DFT results

Crystal, Symmetry, measured, Method, Volume [Å³ per atom]
trigonal Ti3GaCN, P-3m1, -, DFT (r2SCAN), 12.1
beta-molybdenum monoboride, -, MoB (I41/amd): volume = 10.23 Å³/atom (diffraction), DFT (r2SCAN), 10.3
Rb3TbY2Te6, C2/m, -, r²SCAN+rVV10, 36.8
monoclinic Th2Co, C2/m, -, DFT (r2SCAN), 24.5
triclinic Am(H2SO4)2(HSO4)2, P-1, -, r²SCAN+rVV10, 11.6
tetragonal CaGaSn2, P4/mmm, -, DFT (r2SCAN), 24.6
tetragonal Ta2MoPd, P4/mmm, -, DFT (r2SCAN), 16.6
trigonal Rb3Li2UCl9, P-3m1, -, r²SCAN+U, 28.4
orthorhombic MgZn2O3, Immm, -, DFT (r2SCAN), 9.6
CuNbSe2, P21/m, -, DFT (r2SCAN), 18.9
monoclinic Ti5MnIr6, P2/m, -, DFT (r2SCAN), 14.7
trigonal InPu2Br6, P-31m, -, r²SCAN+U, 39.1